DFT results

| formula | symmetry | case | method | remark | result | measured |
|---|---|---|---|---|---|---|
| potassium zinc antimonide (K4ZnSb2) | R-3m | - | AK13 | - | mean electronic relative permittivity 3.729; long-wavelength refractive index (mean over directions) 1.931 | - |
| cubic boron monophosphide | - | - | BLYP | - | mean electronic relative permittivity 8.762; long-wavelength refractive index (mean over directions) 2.960; birefringence (extraordinary less ordinary index) 0.000 | electronic permittivity 7.8 (300 K), refractive index 3 |
| CaZn3SeTeS2 | Pmm2 | - | HLE16 | - | mean electronic relative permittivity 4.617; long-wavelength refractive index (mean over directions) 2.149 | - |
| cesium thallium bromide (Cs4TlBr5) | I4 | +1% (001) biaxial strain | DFT (LDA) | - | mean electronic relative permittivity 2.895; long-wavelength refractive index (mean over directions) 1.701; birefringence (extraordinary less ordinary index) 0.001 | - |
| Cd2SnSiN4 | I-4 | - | DFT-PBEsol | doubtful | mean electronic relative permittivity 7.135; long-wavelength refractive index (mean over directions) 2.671 | - |
| ZnCd2C3N6 | C2/m | - | DFT-r2SCAN | - | mean electronic relative permittivity 4.267; long-wavelength refractive index (mean over directions) 2.066 | - |
| LuInO2F2 | Pc | - | r²SCAN+D4 | - | mean electronic relative permittivity 3.314; long-wavelength refractive index (mean over directions) 1.821 | - |
| ZnSiPSb | Cc | +1.5% (001) biaxial strain | r²SCAN+D3(BJ)-ATM | doubtful | mean electronic relative permittivity 12.31; long-wavelength refractive index (mean over directions) 3.509 | - |
| Ga2AlBP4 | R3m | -1.5% (11-20) biaxial strain | DFT-r2SCAN | doubtful | mean electronic relative permittivity 9.054; long-wavelength refractive index (mean over directions) 3.009 | - |
| indium zirconium fluoride (In2ZrF6) | C2/m | [100] axis strained uniaxially by -1% | DFT-r2SCAN | doubtful: the cell may not be fully relaxed | mean electronic relative permittivity 3.194 | - |
| Mg2Cd2Zn2Te5S | C2 | - | r²SCAN+D4 | - | mean electronic relative permittivity 6.466; long-wavelength refractive index (mean over directions) 2.543 | - |
| CdAsS2Br | C2/m | - | DFT-PBEsol | doubtful | mean electronic relative permittivity 9.335; long-wavelength refractive index (mean over directions) 3.055 | - |
| LuF3 | P-3m1 | - | DFT-r2SCAN | - | mean electronic relative permittivity 2.341; long-wavelength refractive index (mean over directions) 1.530; birefringence (extraordinary less ordinary index) -0.001 | LuF3 (Pnma): electronic permittivity 2.453 (along c, 295 K, polarized infrared reflectance), refractive index 1.525 (at 589 nm, only one index listed) |
| SnSi2Ge2O9 | C2 | - | DFT-PBEsol | - | mean electronic relative permittivity 3.807; long-wavelength refractive index (mean over directions) 1.951 | - |
| magnesium zinc oxide (MgZnO2) | Cm | - | DFT-r2SCAN | - | mean electronic relative permittivity 3.441; long-wavelength refractive index (mean over directions) 1.855 | - |
| Cd2Mg4S5O | Cm | - | DFT-PBEsol | doubtful | mean electronic relative permittivity 4.909; long-wavelength refractive index (mean over directions) 2.216 | - |
| gold arsenide (Au3As) | Pm-3m | - | r²SCAN+D3(BJ) | doubtful | mean electronic relative permittivity 15.43; long-wavelength refractive index (mean over directions) 3.928 | - |
| CsAcSeS | P2/m | - | DFT-r2SCAN | - | mean electronic relative permittivity 4.275; long-wavelength refractive index (mean over directions) 2.068 | - |
| barium calcium palladium oxide (BaCaPd2O6) | Amm2 | - | DFT-PBEsol | doubtful | mean electronic relative permittivity 11.30; long-wavelength refractive index (mean over directions) 3.361 | - |
| Li2InYSe4 | P2/m | - | DFT-r2SCAN | doubtful | mean electronic relative permittivity 6.987; long-wavelength refractive index (mean over directions) 2.643 | - |
| barium cadmium fluoride (BaCdF4) | Cmcm | in the unit cell of BaMgF4 | r²SCAN+D3(BJ) | - | mean electronic relative permittivity 2.629; long-wavelength refractive index (mean over directions) 1.621 | - |
| Ba6ZrTe3Se5 | Fmm2 | - | r²SCAN+D3(BJ)-ATM | - | mean electronic relative permittivity 5.183; long-wavelength refractive index (mean over directions) 2.276 | - |
| indium orthoarsenate | I41/amd | - | DFT (LDA) | - | mean electronic relative permittivity 4.030; long-wavelength refractive index (mean over directions) 2.007; birefringence (extraordinary less ordinary index) 0.130 | - |
| zinc aluminum titanium oxide (ZnAl2TiO6) | R3 | - | DFT-r2SCAN | - | mean electronic relative permittivity 4.250; long-wavelength refractive index (mean over directions) 2.062; birefringence (extraordinary less ordinary index) -0.088 | - |